DFT results

| formula | symmetry | case | functional | remark | result | lab value |
|---|---|---|---|---|---|---|
| orthorhombic Co5PdAl6 | Cmmm, no. 65 | uniaxial strain ε = +1% along [010] | DFT-PBEsol | - | longest distance from Al to its first shell of neighbours 2.994 Å; mean transverse strain -0.342 % | - |
| orthorhombic YAuSnS3 | Cmcm, no. 63 | - | PET-MAD-S 1.6+D3(BJ) (machine-learned potential) | - | lowest optical phonon at the zone centre (negative if imaginary) -38.55 cm⁻¹ | - |
| tetragonal P3Cl14Br | I4/m, no. 87 | uniaxial strain ε = -1% along [110] | DFT-PBEsol | - | volume 26 Å³ per atom | - |
| tetragonal YMnNiP2 | I-4m2, no. 119 | - | SCAN+rVV10 | - | volume 14 Å³ per atom | - |
| hexagonal Eu2Zn2GeSn | P-6m2, no. 187 | - | HSE12s | doubtful: it relaxed to a cell whose proportions differ from the given one's by over 8% | elastic constant C13 24.38 GPa; elastic constant C33 47.04 GPa; elastic constant C44 33.88 GPa; largest spin moment on one atom 7.015 μB; Poisson's ratio (Hill average) 0.189; longitudinal speed of sound in a polycrystal 3.661 km/s | - |
| cubic TlPtF3 | Pm-3m, no. 221 | - | DFT-PBEsol | - | density of states within about 0.2 eV of the Fermi level 0.254 states/eV per atom; shear modulus (Hill average) 11.23 GPa; Young's modulus (Hill average) 32.36 GPa; elastic constant C11 135.9 GPa; elastic constant C12 68.62 GPa; elastic constant C44 4.21 GPa | - |
| orthorhombic HNiS2 | Pmn2_1, no. 31 | at the lattice parameters of HRhS2 | optB88-vdW | - | density of states within about 0.2 eV of the Fermi level 0.385 states/eV per atom | - |
| trigonal HfSn4S4Se6 | P3m1, no. 156 | - | PET-OMat-S+D3(BJ) (machine-learned potential) | without LO-TO splitting | highest zone-center phonon 328 cm⁻¹ | - |
| MgCd3Te4 | Pm-3m | - | rSCAN | - | density of states within about 0.2 eV of the Fermi level 0.419 states/eV per atom | - |
| tetragonal FeIn3 | P4_2/mnm, no. 136 | - | DFT-r2SCAN | doubtful: a missing or small moment may come from starting with too little spin, or none | formation energy 0.1 eV per atom | - |
| tetragonal TiTaNiCu2 | P4/nmm, no. 129 | -3.6% (110) biaxial strain, out-of-plane dimension fixed | BLYP | - | density of states within about 0.2 eV of the Fermi level 0.612 states/eV per atom; energy relative to the unstrained cell 47.59 meV/atom; mean in-plane stress, positive in tension -16.33 GPa | - |
| FeZn2Al6 | P-62m | - | DFT-HSE06 | doubtful: it includes the strain energy of another functional's geometry | formation energy 0.1 eV per atom | - |
| trigonal In2CuAu3Sn3 | P3m1, no. 156 | - | DFT-PBEsol | - | formation energy -0.1 eV per atom | - |
| C4O6 | P21/c | - | rVV10 | - | computed smallest direct gap 3.325 eV | - |
| tetragonal CrMoN2 | P4/mmm, no. 123 | pressure: 6 GPa | DFT-r2SCAN | doubtful | magnetic moment 0.3 μB per atom | - |
| Ba2AgGa2O6 | C2/m | - | WC | doubtful: it includes the strain energy of another functional's geometry | formation energy -1.9 eV per atom | - |
| orthorhombic KNaTa2O6 | Amm2, no. 38 | pressure: 2.5 GPa | PET-OMat-S (machine-learned potential) | - | volume 13 Å³ per atom | - |
| hexagonal Zr6CuBi2 | P-62m, no. 189 | - | vdW-DF-cx | without LO-TO splitting | highest zone-center phonon 218 cm⁻¹ | - |
| C16F8I2 | P21/c | at 6 GPa | r2SCAN+D3(BJ)-ATM | - | hole mass (harmonic mean over directions) 1.747 m_e | - |
| MgCu4P2 | R-3m | +2% uniaxial strain along [11-20] | DFT-r2SCAN | - | density of states within about 0.2 eV of the Fermi level 0.126 states/eV per atom; energy relative to the unstrained cell 1.280 meV/atom; uniaxial stress, positive in tension 1.822 GPa | - |
| Se2S | P1 | - | N12-SX | doubtful | hole mass (harmonic mean over directions) 1.395 m_e | - |
| monoclinic MnPd4Pt | C2/m, no. 12 | +2% isotropic strain within the (001) plane | DFT-PBEsol | - | longest distance from Pt to its first shell of neighbours 2.800 Å; strain normal to the (001) plane -1.613 % | - |
| trigonal Cs2ReF6 | P-3m1, no. 164 | - | OFR2 | - | magnetic moment 0.3 μB per atom | - |
| orthorhombic MgZn5SiO8 | Immm, no. 71 | - | r2SCAN+D3(BJ) | - | computed band gap 2.3 eV | - |
| MgYPd5AsP | P4mm | - | MACE-MPA-0 (machine-learned potential) | - | formation energy -0.8 eV per atom | - |
| orthorhombic Ta5VCo10 | Immm, no. 71 | - | PBEsol+DMFT | - | largest lasting moment of a d shell in the paramagnet 0.501 μB; largest instantaneous moment of a d shell 1.879 μB; mass enhancement of the quasiparticles 1.440 | - |
| orthorhombic Al2SiO5 | Pnnm, no. 58 | pressure: 16 GPa | LAK | - | median energy of the optical transitions 15.13 eV | - |
| trigonal Ge4Si5C3 | P3m1, no. 156 | +1.6% (0001) biaxial strain, out-of-plane dimension fixed | GFN1-xTB (tight binding) | - | computed band gap 0.0 eV | - |
| cubic PbO2 | Fm-3m, no. 225 | pressure: 3 GPa | rSCAN | - | density of states within about 0.2 eV of the Fermi level 0.231 states/eV per atom; mean Fermi velocity 2.151 10⁵ m/s | - |
| trigonal W2Ru7Co | P3m1, no. 156 | [1-100], [0001] shear strain component = +2.25% | DFT-PBEsol | - | density of states within about 0.2 eV of the Fermi level 0.896 states/eV per atom; spin polarisation near the Fermi level -2.66 %; largest spin moment on one atom 0.494 μB; energy relative to the unstrained cell 3.311 meV/atom; shear stress 3.466 GPa | - |
| Ti5Mo4 | P-3m1 | -1.2% biaxial strain in the (10-10) plane | DFT-PBEsol | - | volume 15 Å³ per atom | - |
| rhombohedral As2O3 | R3m, no. 160 | - | HSE06+D3 | - | volume 18 Å³ per atom | As2O3 (P21/c): volume 15.30 Å³/atom (diffraction) |